Computed values

crystal & space group & system & theory & remark & result & experiment \\
\hline
cubic tetranickel nitride & - & biaxial ε_∥ = -1.2%, (001) plane & MS-B86bl & - & calculated band gap E_g 0.00 eV & - \\
Sr2BiSb2 & Immm & on the lattice of Ba2BiSb2 & MACE-MPA-0 (machine-learned potential) & - & lowest zone-center optical phonon frequency (negative if imaginary) 35.30 1/cm & - \\
copper niobium oxide (CuNbO₃) & #12 & biaxial ε_∥ = -2%, (001) plane & HSE06 & without LO-TO splitting & highest-frequency Γ mode without LO–TO splitting 928 1/cm & - \\
magnesium thioaluminate & #111 & - & HSE06 & - & lowest zone-center optical phonon frequency (negative if imaginary) 137.2 1/cm & - \\
La-Ni-Pt-Ga compound LaNiPtGa & #160 & - & PBEsol & - & E_form -0.74 eV/atom & - \\
InAs & Pa-3 & - & GFN1-xTB (tight binding) & - & average volume per atom 24.0 Å³/atom & InAs (F-43m): volume = 27.79 Å³/atom (diffraction) \\
Ge2Pb7C & R3m & - & r2SCAN & - & average volume per atom 32.9 Å³/atom & - \\
Hg2Te2Se3S & Cm & - & r²SCAN+D3(BJ) & - & max. Γ phonon freq. (computed cell) 305.6 1/cm & - \\
Co-Fe-Zn compound Co₂FeZn & #123 & - & TM & - & average volume per atom 11.2 Å³/atom & - \\
VAgBaNaSe₄ & #82 & - & optB88-vdW & - & total magnetic moment per atom 0.12 μB per atom & - \\
barium palladium antimonide (BaPdSb) & #187 & in the unit cell of BaPdAs & r2SCAN & - & near-Fermi-level density of states (DOS, window half-width ≈ 0.2 eV) 0.518 states/eV per atom; ⟨v_F⟩ 5.393 10⁵ m/s; orientationally averaged unscreened plasma frequency 4.531 eV; ħω_p,ab 5.450 eV; intraband plasma energy for polarisation parallel to the c axis 1.474 eV; mean ρ_0 × λ over crystal directions 17.91 10⁻¹⁶ Ω m² & - \\
magnesium zinc selenide (MgZnSe₂) & #156 & - & r2SCAN & - & lattice thermal conductivity (κ_xx + κ_yy + κ_zz)/3 at room temperature 14.27 W m-1 K-1; lattice thermal conductivity perpendicular to the c axis at room temperature 15.24 W m-1 K-1; c-axis lattice thermal conductivity at room temperature 12.34 W m-1 K-1; κ_l,avg (300 K, no isotope scattering) 15.29 W m-1 K-1 & - \\
Hg₂Cd₂SSeTe₂ & #35 & - & r2SCAN & - & lowest zone-center optical phonon frequency (negative if imaginary) 13.10 1/cm & - \\
Sc-Ru-Ga compound ScRuGa & #63 & - & HSE06 & without LO-TO splitting & highest-frequency Γ mode without LO–TO splitting 307 1/cm & - \\
Sc₂SbAsSe₆ & #6 & - & N12 & doubtful: it includes the strain energy of another functional's geometry & E_form -0.83 eV/atom & - \\
GaIn₄As₃Sb₂ & #160 & biaxial ε_∥ = +0.5%, (11-20) plane & PBEsol & - & average volume per atom 29.8 Å³/atom & - \\
W-Pd compound WPd₂ & #71 & biaxial ε_∥ = +1%, (001) plane & r2SCAN & - & average volume per atom 15.0 Å³/atom & - \\
hafnium tin hydride (Hf₃SnH) & #221 & - & PBEsol & - & lowest zone-center optical phonon frequency (negative if imaginary) 123.9 1/cm & - \\
Cd₂SrBr₅Cl & #8 & - & PET-OMAD-S (machine-learned potential) & - & E_form -1.41 eV/atom & - \\
platinum nickel silicide (PtNiSi) & #216 & in the unit cell of PtPdSi & HSE06 & - & calculated band gap E_g 0.00 eV & unstrained PtNiSi (P-62m): band gap = 0 eV (metallic, no gap) \\
IrLiIn2 & Fm-3m & - & BEEF-vdW & - & near-Fermi-level density of states (DOS, window half-width ≈ 0.2 eV) 0.385 states/eV per atom; ⟨v_F⟩ 8.649 10⁵ m/s & - \\
TiSnPtSe6 & P312 & - & r²SCAN+rVV10 & - & a 6.396 Å; length of lattice vector c 6.155 Å; density 6.363 g cm⁻³; mean distance to the closest neighbouring atom 2.550 Å & - \\
silver hexafluoroantimonate & #148 & - & PBEsol & - & average volume per atom 17.7 Å³/atom & AgSbF6 (Ia-3): volume = 14.70 Å³/atom (diffraction) \\
Y-Zr compound YZr₂ & #166 & - & PBEsol & - & near-Fermi-level density of states (DOS, window half-width ≈ 0.2 eV) 1.359 states/eV per atom; ⟨v_F⟩ 2.769 10⁵ m/s; orientationally averaged unscreened plasma frequency 3.867 eV; ħω_p,ab 3.890 eV; mean ρ_0 × λ over crystal directions 10.80 10⁻¹⁶ Ω m²; resistivity–mean free path product in the basal plane 10.76 10⁻¹⁶ Ω m² & - \\